Computed values

formula  symmetry  system  lab value  functional  remark  result
ZnTi₂N  R3̄m  -  -  WC  -  electronic density of states near the Fermi level (within about 0.4 eV) 0.598 states/eV per atom
BaSb2  P21/m  -  -  LDA  doubtful: it includes the strain energy of another functional's geometry  formation enthalpy -0.80 eV atom⁻¹
RhCoMoTa  Pmmm  -  -  HSE06  -  polycrystalline transverse sound velocity 2.877 km s⁻¹; Debye temperature Θ_D from the average sound velocity 397.8 K
Cu2GeSSe2  Cmc21  -  -  PBEsol+D3(BJ)  -  median optical excitation energy 2.221 eV
HfO2  Pmn21  -  HfO2 (phase not stated): band gap 5.6 eV  RS-DDH+SOC  -  calculated band gap 5.90 eV
MoCrP₂  P6̄m2  superlattice, 4/4 stacking  -  r2SCAN-L  -  electronic density of states near the Fermi level (within about 0.4 eV) 0.562 states/eV per atom
BiAgBa  P6₃/mmc  -  volume 32.39 Å³/atom (diffraction)  r2SCAN  -  atomic volume 33.5 Å³/atom
Ti2PSe2  -  sheet, two layers, parallel, Se over Se  -  r2SCAN+D3(BJ)  -  workfunction 5.44 eV
Hg₂Cd₂SeTe₃  P3m1  superlattice, 2/2 stacking  -  SevenNet-l3i5+D3(BJ) (machine-learned potential)  -  atomic volume 33.5 Å³/atom
BiNi₂Sb  Amm2  -  -  PET-OMat-S (machine-learned potential)  -  Debye temperature Θ_D from the average sound velocity 216.2 K
BaWNiAs2  I-4m2  -  -  r2SCAN  -  electronic density of states near the Fermi level (within about 0.4 eV) 0.635 states/eV per atom
NiCoW₂  I4/mmm  -  -  r2SCAN  -  total magnetic moment per atom 0.27 Bohr magnetons per atom
Sn₂Ir  Fm3̄m  -  volume 21.22 Å³/atom (diffraction)  rSCAN  -  atomic volume 21.5 Å³/atom
PdCoSi₂  P2₁/m  superlattice, 1/1 stacking  -  HSE06  -  formation enthalpy -0.49 eV atom⁻¹
Pd₂ErYAs₂P₂  P4mm  superlattice, 1/1 stacking  -  MACE-MPA-0 (machine-learned potential)  -  formation enthalpy -0.97 eV atom⁻¹
PbInTi₄  C2/m  superlattice, 2/2 stacking  -  r2SCAN  -  Pb–neighbour distance averaged over the 10 closest atoms 2.967 Å; In–neighbour distance averaged over the 10 closest atoms 2.946 Å
Er₂B₃C₂  Cmmm  -  -  r2SCAN  -  atomic volume 11.7 Å³/atom
Ca2CdZnSe2S2  Pmm2  1 + 1 superlattice  -  GLLB-SC  -  calculated band gap 3.33 eV
1T-palladium diselenide  -  -  -  rVV10  -  bulk elastic modulus 61 GPa
Rh₂W  Cmcm  -  -  PBEsol  -  electronic density of states near the Fermi level (within about 0.4 eV) 0.717 states/eV per atom
Al₂BeTe₄  I4̄  -  -  HSE06  -  formation enthalpy -0.55 eV atom⁻¹
BiIn₂Ni₂Co₂Sb  Pm  superlattice, 2/2 stacking  -  r2SCAN  -  density 9.486 g/cc; average nearest-neighbor distance 2.553 Å; a-axis lattice constant 5.174 Å; lattice parameter b 3.921 Å; c-axis lattice parameter 13.73 Å; lattice angle β of the conventional cell 90.01 degrees
LuYH₂ClI₃  P3m1  superlattice, 2/2 stacking  -  optB88-vdW  -  electron effective mass m* 1.19 m_e
Sn₂Pb₃Sr₃O₂  R3̄m  superlattice, 2/2 stacking  -  SevenNet-0 (machine-learned potential)  -  atomic volume 27.0 Å³/atom